Formula & Symmetry & Theory & Atomic volume [Å³/atom] & experiment \\
\hline
antiperovskite GaMn$_{3}$C & Pm$\bar{3}$m & DFT-PBEsol & 10.7 & volume 11.83 Å³/atom (diffraction) \\